First-principles data

compound, symmetry, system, expt., method, calculated band gap [eV]
In3Ga3N5As, P3m1, -, -, PBEsol+D3(BJ), 0.0
Sr2YScCu4Zn4, C2/m, -, -, HISS, 0.0
Ti3Cr2C2N3, I4mm, -, -, PBEsol+SOC, 0.0
LuTaO4, Cmc2_1, -, -, DD-r2SCANH, 5.8
ordered TiI2.5Br0.5, Cm, -, -, PBEsol+DMFT, 0.3
RbMgSb, P4/nmm, -, -, HSE06, 1.6
WGeO4, Pnna, "(001) biaxial strain, ε_∥ = +2%, ε_⊥ = 0", -, TPSS, 1.5
ordered Sn0.25Si0.75SbS, P1, using the SnSi3As4S4 cell parameters, -, r2SCAN+D3(BJ), 0.4
Sc5CN4, I4/m, -, -, PBEsol, 0.0
ordered Sn0.5Ge0.5Se0.25Te0.75, Cm, shear strain of +3% between the [010] and [001] directions, -, HSE06@PBE, 0.6
HfSn3O8, P2, -, -, HSE06@PBE, 4.1
Hf2RhCu3Al2, P3m1, -, -, HISS, 0.0
PbHfO3, Ima2, shear strain of +3% between the [001] and [010] directions, "unstrained PbHfO3 (perovskite, Pbam): band gap 3.4 eV (optical measurement)", PBE0, 3.9
Co2PtFe8, C2/m, -, -, optPBE-vdW, 0.0
MgGaBSe2STe, P1, -, -, HSE06, 3.0
SnPt2S3Se3, P3m1, -, -, evGW0@r2SCAN, 1.3